Simulation summary

LiMgP (space group P4/nmm)
functional: PET-OMat-S (machine-learned potential)
remark: doubtful: the cell is unstable against strain in DFT
single-crystal elastic constant C11: 91.80 GPa
single-crystal elastic constant C12: -1.49 GPa
single-crystal elastic constant C13: 20.76 GPa
single-crystal elastic constant C33: 85.91 GPa
single-crystal elastic constant C44: -37.24 GPa

W2S3Te (space group Pmn21)
functional: r²SCAN+D3(BJ)
mean atomic volume: 20 Å³/atom

ordered Zr0.75Ti0.25S2 (space group Amm2), under 4.5 GPa
functional: PBE
mean atomic volume: 19 Å³/atom

elemental rhodium
functional: optB88-vdW
mean atomic volume: 14 Å³/atom
measured: volume 13.75 Å³/atom (diffraction)

In5AlN6 (space group P-4m2)
functional: PET-OMAD-S (machine-learned potential)
mean atomic volume: 15 Å³/atom

ScGaO3 (space group R-3), constrained to the InGaO3 lattice
functional: PBE
calculated minimum direct energy gap: 3.992 eV

aluminium (space group R-3c)
functional: PBEsol
mean atomic volume: 17 Å³/atom
measured: Al (Fm-3m): volume 16.41 Å³/atom (diffraction)

Ge6SiC5 (space group Cm), under 12 GPa
functional: LDA
calculated band gap: 0.0 eV